First-principles data

crystal & symmetry & case & theory & remark & result & experimental value \\
\hline
Co$_{3}$CuAl$_{2}$ & P4mm, no. 99 & neutral Cu vacancy, 24-atom supercell, elemental reference states & PET-OMat-S (machine-learned potential) & - & formation energy 1.14 eV & - \\
Mn$_{3}$Cu$_{3}$Se$_{8}$ & R$\bar{3}$m, no. 166 & neutral Cu vacancy (4-fold site), 28-atom supercell & r2SCAN & - & mean outward shift of the defect site's first shell of neighbours 0.009 Å; largest shift of a host atom 0.091 Å & - \\
ordered In$_{0.5}$Ga$_{0.5}$AlO$_{3}$ & R3m & - & optPBE-vdW & - & calculated widest gap near the Fermi level 2.535 eV; calculated gap between filled and empty levels 2.535 eV & - \\
(100) beta-tungsten monoboride surface & - & slab thickness = 6.3 Å & HSE06 & - & calculated band gap 0.00 eV & bulk WB (β, orthorhombic Bf CrB-type, Cmcm): band gap = 0 eV (metallic, no gap) \\
NaLiTiF6 & P312 & - & LDA & - & bulk modulus 71 GPa & - \\
Li2MnF5 & P-1 & O substituting for F (next to 2 Li and 2 Mn), 1 in 20 & HSE06 & - & calculated widest gap near the Fermi level 3.558 eV; calculated gap between filled and empty levels 3.558 eV; net spin moment of the cell 1 μB; largest spin moment on one atom 3.464 μB & - \\
molybdenum diphosphide & Cmc2$_{1}$, no. 36 & substitutional Ag impurity at the Mo site, substituted fraction x = 1/12 & r2SCAN & - & substitution energy 4.11 eV & - \\
Mn$_{3}$Pt & Pm$\bar{3}$m, no. 221 & - & r2SCAN & - & density of states within about 0.2 eV of the Fermi level 0.751 states/eV per atom; mean Fermi velocity 3.403 10⁵ m/s; spin polarisation near the Fermi level -60.76 %; largest spin moment on one atom 4.024 μB & ordered moment = 3 μB (for Mn, give or take 0.3, at 77 K, by neutron diffraction, on a powder) \\
corundum-type indium sulfide & - & substitutional As impurity at the S site, substituted fraction x = 1/18 & LDA & doubtful: the moment doesn't fit the electron count, so bands are partly filled on this k-mesh & calculated gap between filled and empty levels 0.000 eV & - \\
(110) Ca$_{5}$Ag surface & P4/mmm, no. 123 & slab thickness = 10.6 Å & r²SCAN+SOC & - & work function 2.80 eV & - \\
YSc2Cu & - & (110) film, about 8 Å thick (on the ordered crystal's own axes), with Hf for the outermost Sc & HISS & - & density of states within about 0.2 eV of the Fermi level 0.478 states/eV per atom; spin polarisation near the Fermi level 3.70 %; largest spin moment on one atom 0.150 μB & - \\
Co3Pt2NiSi3 & P3m1 & (11-20) surface, 5.7 Å film & r2SCAN & doubtful & surface energy 1.79 J/m² & - \\
HgMnO$_{3}$ & R$\bar{3}$, no. 148 & - & PBEsol & - & largest spin moment on one atom 2.400 μB & - \\
MoNi4 & I4/m & (100) surface, 8.5 Å film & PBEsol & - & calculated band gap 0.00 eV & bulk MoNi4 (I4/m): band gap = 0 eV (metallic, no gap) \\
lithium chromium pyrophosphate & P2$_{1}$, no. 4 & - & HSE06 & - & calculated widest gap near the Fermi level 4.656 eV; calculated gap between filled and empty levels 4.656 eV; largest spin moment on one atom 2.861 μB & - \\
Zr2Nb2CN3 & R3m & (11-20) surface, 7.9 Å film & TM & - & density of states within about 0.2 eV of the Fermi level 0.429 states/eV per atom & - \\
Mn$_{5}$Fe & P1, no. 1 & - & r2SCAN & - & density of states within about 0.4 eV of the Fermi level 1.255 states/eV per atom & - \\
Co$_{4}$PdNi & P3m1, no. 156 & - & r2SCAN & - & calculated band gap 0.00 eV & - \\
TiPt$_{4}$Se$_{10}$ & P$\bar{3}$m1, no. 164 & - & GFN1-xTB (tight binding) & - & density of states within about 0.4 eV of the Fermi level 0.631 states/eV per atom & - \\
InGa$_{5}$Sb$_{6}$ & P1, no. 1 & substitutional Zn impurity at the In site, substituted fraction x = 1/4 & r2SCAN & - & lattice constant a 4.366 Å; lattice constant b 7.572 Å; lattice constant c 11.56 Å; mean distance from the doped site to its 4 nearest neighbours 2.606 Å; change in volume per atom -1.192 % & - \\
CaZnPtGe$_{2}$ & I$\bar{4}$m2, no. 119 & - & HSE06 & - & calculated band gap 0.00 eV & - \\
(001) Nb$_{2}$B$_{3}$ surface & Cmcm, no. 63 & slab thickness = 6.2 Å & vdW-DF-C09 & - & work function 4.26 eV & - \\
(100) In$_{4}$GaAs$_{2}$Sb$_{3}$ surface & Imm2, no. 44 & slab thickness = 4.4 Å & mTASK & - & electron affinity 3.33 eV & - \\
SmCoGe & Pnma, no. 62 & - & GAM & doubtful & net magnetic moment 1.78 μB per atom & - \\